DFT results

We ran r2SCAN+rVV10 on the (01-18) surface of Tb3Se2 [R-3m] and found that its work function is 2.8 eV.

When ordered MgTe₀.₂₅Se₀.₇₅ [#160] is calculated with r2SCAN+rVV10, the net magnetic moment is 0.0 μB/atom.

When CuCd₂GaTe₄ [#121] is calculated with the study of doping limits (r2SCAN, against HSE06's band edges), the n-type doping limit below the conduction-band bottom is 0.372 eV and the p-type doping limit above the valence-band top is 0.23 eV.

We ran r²SCAN on ZnAl₄As₄Se [#160] (remark: no self-trapped carrier was found) and found that its hole self-trapping energy is 0.00 eV.

We ran r²SCAN on MnCo₄Ge₆ [#121] and found that its spin polarisation of the current, negative for the minority spin is 4 %, its lowest plasma frequency of any direction is 2.04 eV, its highest plasma frequency of any direction is 3.11 eV, its resistivity times mean free path is 26.2 10⁻¹⁶ Ω m², its resistivity times mean free path, along the best axis is 21.8 10⁻¹⁶ Ω m² and its resistivity times mean free path, along the worst axis is 43.9 10⁻¹⁶ Ω m².

We ran HSE06+D3 on beta-GaSe and found that its calculated band gap is 1.8 eV. As measured, it has a band gap of 2.0 eV.

We ran r2SCANh on GdFeO3-type YVO₃ and found that its formation energy is -3.4 eV/atom.

We ran r²SCAN on Rh₄SnSb [#63] and found that its density is 11.31 g/cm³, its energy above competing phases is 36 meV/atom, its cohesive energy is 4.91 eV/atom and its states at Fermi level is 0.71 per eV per atom.

We ran HSE06 on NaSmGeO4 [Pnma] (remark: 4f levels left out) and found that its calculated band gap is 5.3 eV.

We ran r²SCAN on BaCa₂Au₄ [#2] and found that its formation energy is -0.8 eV/atom.

When ZrGe2 [Cmcm] is calculated with r2SCAN, with the LDA for the positron, the positron lifetime in the perfect crystal is 154 ps.

When the (110) face of ScPt₂Si [#63] is calculated with r2SCAN+rVV10, the surface energy is 2.1 J/m2.

When two-layer pseudowollastonite (CaSiO3) [C2/c] is calculated with r2SCAN+rVV10, the volume is 13 Å³/atom. As measured, it has a volume of 13.27 Å³/atom (diffraction).

When Hf15RhC8N8 [P1] is calculated with r²SCAN, the shear modulus is 170 GPa and the Young's modulus is 412 GPa.

We ran r²SCAN on InGa₂N₃ [#36] and found that its electronic permittivity by r2SCAN is 5.96. In the lab, InGa2N3 (alloy, P63mc) shows an electronic permittivity of 5.48 (film, NIR-UV spectroscopic ellipsometry).

We ran r2SCAN+rVV10 on HgCd4Te5 [I-4] and found that its volume is 35 Å³/atom.

When the (110) face of NaNd₅Se₈ [#82] (a different cut) is calculated with r2SCAN+rVV10, the surface energy is 0.8 J/m2.

When BaCu3Al2 [Cmmm] is calculated with r²SCAN, the mean energy of a set of vacancies is 0.87 eV.

When substitutional Li on the Mg site (Li_Mg) in ilmenite-type MgSnO₃ is calculated with derived from HSE06, and from the study of a defect (r2SCAN, against HSE06's band edges, with one trapped carrier's self-interaction removed), the distance of the dopant's acceptor level from the nearer band edge is 1.41 eV.

When Cs₂Te₃ [#71] is calculated with HSE06, the calculated band gap is 1.3 eV.

We ran r²SCAN on the (001) face of Sm₃Pd₂Ge₃ [#63] and found that its surface energy is 1.1 J/m2.

We ran r²SCAN on the (001) surface of α-BaZn2As2 [Pnma] and found that its ionization energy is 3.1 eV.

When Sc₃GaC₃ [#51] is calculated with r2SCAN+rVV10, the net magnetic moment is 0.0 μB/atom.

We ran r²SCAN on the (110) face of Hf₆Rh₇Al₁₆ [#225] and found that its surface energy is 1.9 J/m2.

We ran r²SCAN on Mn [#213] and found that its density is 6.39 g/cm³, its energy above competing phases is 21 meV/atom, its cohesive energy is 3.21 eV/atom and its states at Fermi level is 0.32 per eV per atom. Experimentally, it has a density of 7.245 g/cm³ (β, 298 K). Experimentally, Mn (I-43m) has a cohesive energy of 284 kJ/mol (heat of atomization).

When orthorhombic antiperovskite Sr₃SiO is calculated with r2SCAN+rVV10, the elongation of the equilibrium shape is 1.01, the flatness of the equilibrium shape is 1.04, the share of the equilibrium shape on its main form of face is 59 %, the mean surface energy of the equilibrium shape is 0.80 J/m², the formation energy of a 5 nm particle is -1.362 eV per atom and the sphericity of the equilibrium shape is 0.914.

When MoPt₃ [#221] is calculated with r²SCAN, the bulk modulus is 268 GPa.

When the (0001) face of Sc₂Ag₂Zn₁₅ [#166] is calculated with r²SCAN, the adsorption energy of whole CH4 in r2SCAN is -0.13 eV.

When the (101) face of LaPd₂Ga [#62] is calculated with r²SCAN (remark: on (101), S next to Ga and La, H to La and Pd), the energy of H2S's fragments side by side in r2SCAN is -1.81 eV.

When NaDyW2O8 [I-4] is calculated with HSE06, the density is 7.41 g/cm³ and the energy above competing phases is -11 meV/atom.

When SrAgSn [Pnma] is calculated with r²SCAN, the net magnetic moment is 0.0 μB/atom.

When the (112) face of BaCu₂Sb₂ [#129] is calculated with r²SCAN, the adsorption energy of H by r2SCAN is 0.101 eV.